Calculated properties

In the lab, CuInSe2 (I-42d) shows a thermal conductivity of 3.7 W/(m K) (298 K) and a thermal conductivity of 4.6 W/(m K) (300 K). DFT (PBEsol) predicts that trigonal copper indium selenide CuInSe₂ [No. 156] has a lowest zone-center optical phonon frequency (negative if imaginary) of 31.72 1/cm, a direction-averaged lattice contribution to the thermal conductivity at 300 K of 4.761 W/m-K, an in-plane (⊥ c) lattice thermal conductivity at 300 K of 5.486 W/m-K and an average κL at 300 K (isotopically pure) of 4.795 W/m-K. PET-MAD-S 1.6 (machine-learned potential) gives YCuZnAl2 [I4mm] a lowest zone-center optical phonon frequency (negative if imaginary) of 113.5 1/cm.